hexagonal Zr5C2N3 (space group P-6m2) was studied in LAK, where its volume equals 13.2 Å³ per atom.

Within MS2, Cd2Hg2SeTe3 (space group Pmm2) (remark: doubtful: the gap is so narrow that the bands may be crossed or inverted) is found to have a computed E_g of 0.04 eV.

Within DFT (r2SCAN), rhombohedral Lu2C3N6 (space group R-3c) (uniaxial [1-100] strain of +1.6%) is found to have a strain energy per atom of 0.577 meV atom⁻¹ and an applied uniaxial stress (σ > 0 for tension) of 0.771 GPa.

tetragonal FrRb2TaO4 (space group I-42m) (keeping the FrK2TaO4 lattice) was studied in DFT (PBEsol) (remark: without LO-TO splitting), where its highest-frequency Γ mode without LO–TO splitting equals 839 1/cm.

monoclinic PdSeO4 (palladium selenate) (space group C2/c) (uniaxial [100] strain of +3.6%) was studied in SevenNet-l3i5 (machine-learned potential), where its strain energy per atom equals 1.230 meV atom⁻¹ and its applied uniaxial stress (σ > 0 for tension) equals 0.702 GPa.

cubic NiAl2 (space group Fm-3m) was studied in PET-OMat-S (machine-learned potential), where its volume equals 15.2 Å³ per atom.

Within vdW-DF2, monoclinic Ta2CrMn2Co (space group C2/m) is found to have a computed E_g of 0.00 eV.

trigonal MgIr2Sn2 (space group P-3m1) (biaxial ε_∥ = +0.75%, (11-20) plane) was studied in DFT (r2SCAN), where its length of lattice vector a equals 4.487 angstrom, its c-axis length equals 5.474 angstrom, its calculated density equals 11.33 g/cc, its mean NN distance equals 2.701 angstrom, its minimum distance from Sn to its nearest neighbors equals 2.690 angstrom and its maximum distance from Sn to its first-shell neighbors equals 2.784 angstrom.

trigonal AlBPSb (space group P3m1) (biaxial ε_∥ = +1%, (0001) plane) was studied in SevenNet-l3i5 (machine-learned potential), where its strain energy per atom equals 1.726 meV atom⁻¹ and its average in-plane normal stress (+ tensile, − compressive) equals 1.373 GPa.

Within DFT (r2SCAN), Sb2Te2Se (space group Immm) is found to have a calculated density of 6.043 g/cc, a mean NN distance of 2.947 angstrom, a length of lattice vector a of 4.151 angstrom, a cell length b of 6.160 angstrom, a c-axis length of 12.42 angstrom and a ⟨d⟩ from the Sb site to its 6 NNs of 2.999 angstrom.

Within DFT (PBEsol), Pd2AuIn4 (space group C2/m) is found to have a volume of 21.1 Å³ per atom.

tetragonal TaPtAl (space group I4mm) was studied in SOGGA, where its DOS near E_F (about ±0.2 eV) equals 0.310 states/eV per atom, its Fermi-surface average of v_F equals 4.222 10⁵ m/s, its Drude ħω_p (rms average over x, y and z) equals 3.546 eV, its free-carrier plasma energy in the ab plane equals 3.572 eV, its c-axis Drude plasma frequency equals 3.492 eV and its directionally averaged resistivity–mean free path product equals 20.67 10⁻¹⁶ Ω m².

Within PET-MAD-S 1.6+D3(BJ) (machine-learned potential), trigonal Hf2SnS6 (space group P-3m1) (under 1 GPa) is found to have a volume of 21.9 Å³ per atom.

Within GLLB-SC, trigonal CaMg2Sb2 (space group P-3m1) (biaxial ε_∥ = +3%, (0001) plane) is found to have a computed E_g of 1.31 eV.

Within DFT (PBEsol), tetragonal Sc3Co2Zn (space group P4/mmm) is found to have a DOS near E_F (about ±0.4 eV) of 0.619 states/eV per atom and a spin polarization around the Fermi energy of 5.18 %.

rhombohedral Mg5S2Se2Te (space group R3m) was studied in hybrid DFT (HSE06), where its computed E_g equals 2.26 eV.

Within hybrid DFT (HSE06), ScPt2Cd (space group I-4m2) is found to have a volume of 17.0 Å³ per atom.

Mg2Al3InSe8 (space group R-3m) was studied in DFT (PBEsol) (remark: doubtful), where its hole effective mass m_h* harmonically averaged over directions equals 1.087 m₀.

Within HISS, tetragonal Na2CsNbO4 (space group I-42m) (biaxial ε_∥ = -2%, (001) plane) (remark: without LO-TO splitting) is found to have a highest-frequency Γ mode without LO–TO splitting of 861 1/cm.

orthorhombic SrYPt2Zn (space group F222) was studied in PET-MAD-S 1.6 (machine-learned potential), where its maximum zone-centre vibrational frequency of the computational cell equals 210.7 1/cm.

Within hybrid DFT (HSE06), tetragonal Y3ScCu4 (space group P4/mmm) (keeping the Y3ScIr4 lattice) is found to have a DOS near E_F (about ±0.2 eV) of 0.504 states/eV per atom.

Within TM, cubic VCu3 (space group Pm-3m) (keeping the VIr3 lattice) is found to have a net magnetization of 0.79 μB per atom.

Mn4Ni4BiSb3 (space group P-43m) was studied in hybrid DFT (HSE06), where its volume equals 17.8 Å³ per atom.

Ba3Mg2As4 (space group C2/m) was studied in GAM, where its volume equals 31.4 Å³ per atom.

Within DFT (r2SCAN), wurtzite boron nitride (uniaxial [11-20] strain of -4.5%) (remark: without LO-TO splitting) is found to have a highest-frequency Γ mode without LO–TO splitting of 1173 1/cm. As measured, unstrained BN (hexagonal layered (h-BN), P63/mmc) has a highest zone-centre phonon of 1365 cm⁻¹ (powder, Raman spectroscopy).

Within DFT (r2SCAN), trigonal SrMg2N2 (space group P-3m1) (uniaxial [1-100] strain of +1.5%) is found to have a strain energy per atom of 1.680 meV atom⁻¹ and an applied uniaxial stress (σ > 0 for tension) of 2.604 GPa.

rhombohedral CaMgBiBr (space group R-3m) was studied in PET-MAD-S 1.6+D3(BJ) (machine-learned potential), where its formation energy from the elements equals -1.36 eV atom⁻¹.

Within DFT (PBEsol), In5P2As2Sb (space group Imm2) (remark: without LO-TO splitting) is found to have a highest-frequency Γ mode without LO–TO splitting of 298 1/cm.

Within hybrid DFT (HSE06), ZnGe2O5 (space group C2/c) is found to have a ⟨d⟩ from the Zn site to its 7 NNs of 2.304 angstrom.

Ta2WSi6 (space group C222) was studied in r²SCAN-L, where its volume equals 14.1 Å³ per atom.

Within DFT (PBEsol), tetragonal PbGaAlSe4 (space group P4/nbm) is found to have a lowest ω_opt(Γ) (< 0 if imaginary) of 23.16 1/cm, a relative permittivity ε_r (electronic contribution, averaged over directions) of 9.670 and a directionally averaged long-wavelength refractive index of 3.110.

rhombohedral Sn2Ge3SiN8 (space group R3m) (uniaxial [0001] strain of -1.5%) was studied in DFT (r2SCAN), where its avg. transverse strain ε_T equals 0.284 %.